| Compound | Space group | System | Theory | Remark | Calculated E_g [eV] | measured |
|---|---|---|---|---|---|---|
| ordered Si0.375Ge0.625 | P-43m | - | HSE06@PBE | - | 0.9 | - |
| sinoite (disilicon dinitride oxide) | - | (010) facet, 8.3-Å-thick slab | HSE06 | - | 4.4 | - |
| BiSbSTe2 | R3m | isolated sheet, 3-layer stack | HSE06@PBE | - | 0.6 | - |
| (001)-oriented Pd3Ni surface | C2/c | 6.6-Å-thick slab | PBEsol | - | 0.0 | - |
| CrFeSb2 | P-3m1 | - | PBEsol | - | 0.0 | - |
| tantalum trialuminide | - | (100) surface slab, roughly 8 Å in thickness, outermost Al sites occupied by In | LDA | - | 0.0 | - |
| In6SbAs4P | Cm | - | r²SCAN | doubtful: the gap is so narrow that the bands may be crossed or inverted | 0.1 | - |
| (100)-oriented magnesium metasilicate surface | C2/m | 10.4-Å-thick slab | HSE06@PBE | - | 4.9 | bulk MgSiO3 (enstatite, Pbca): band gap 8.8 eV (300 K, normal-incidence specular reflectance) |
| (110)-oriented lithium iodide surface | Fm-3m | 8.5-Å-thick slab | PBE | - | 3.8 | bulk LiI (rock salt, Fm-3m): band gap 6.1 eV (mostly low-temperature values) |
| Sc2CS | P3m1 | - | HSE03 | - | 1.9 | - |
| NbGe2 | P6222 | (0001) surface, 4.5 Å film | PBE | - | 0.0 | bulk NbGe2 (P6222): band gap 0 eV (a metal, no gap) |
| 3R-MoS2 | R3m | - | r2SCAN+rVV10 | - | 1.0 | - |
| α-magnesium chloride | R-3m | - | r2SCAN+D4 | - | 6.4 | band gap 9.2 eV |
| InAlPAs | P3m1 | - | GLLB-SC | - | 1.5 | - |
| GaAl2As3 | - | (010) surface slab, ~12 Å slab cut parallel to {110} of the cubic parent structure, with Sb occupying the outermost As sites | HSE06@PBE | - | 1.2 | - |
| ordered Cd0.5Hg0.5S0.5Se0.5 | R3m | - | HSE06+D3(BJ) | - | 0.7 | - |
| MgSnGeO5 | Amm2 | - | TASK | - | 3.5 | - |
| (001)-oriented rock salt yttrium nitride surface | Fm-3m | 7.4-Å-thick slab | HSE06@PBE | - | 1.5 | bulk YN (Fm-3m): band gap 1.5 eV |
| WSSe | P3m1 | isolated sheet, 2-layer stack | PBE+SOC | - | 1.1 | WSSe (P3m1): optical gap 1.9 eV (film, 1 layer, 0 K, photoluminescence) |
| LiSn2As2 | R-3m | (11-20) surface, 6.0 Å film | PBEsol | - | 0.0 | - |
| AgPS3 | C2/m | - | PBE+D3(BJ) | - | 1.3 | - |
| ordered In0.75Ga0.25Se0.75S0.25 | P3m1 | - | HSE06@PBE | - | 1.1 | - |
| ordered ZnTe0.25Se0.5S0.25 | P-42m | - | HSE06@PBE | - | 2.0 | - |
| (111)-oriented AuCu3-type ScIn3 surface | - | 7.7-Å-thick slab | PW91 | - | 0.0 | - |
| magnesium alanate | P-3m1 | isolated sheet, 1L nanosheet | HSEsol | - | 5.9 | - |
| Pt3Au | Pm-3m | - | LDA | - | 0.0 | - |
| ordered SnS1.5Se0.5 | R-3m | - | B3LYP | - | 1.8 | - |
| (100)-oriented IrCo2 surface | Immm | 3.9-Å-thick slab | revPBE | doubtful | 0.0 | - |
| (010)-oriented B33 HfNi surface | - | 9.7-Å-thick slab | PBEsol | - | 0.0 | - |
| ordered In0.25Ga0.25Al0.5N | Pm | - | HSE06@PBE | - | 2.7 | - |
| germanium diselenide | Fdd2 | - | PBE | - | 1.5 | GeSe2 (amorphous, glass): optical gap 2.24 eV (approximate) |
| rock salt strontium sulfide | Fm-3m | - | GW (G₀W₀@PBE) | - | 3.9 | band gap 4.32 eV (an indirect gap, at an unstated temperature) |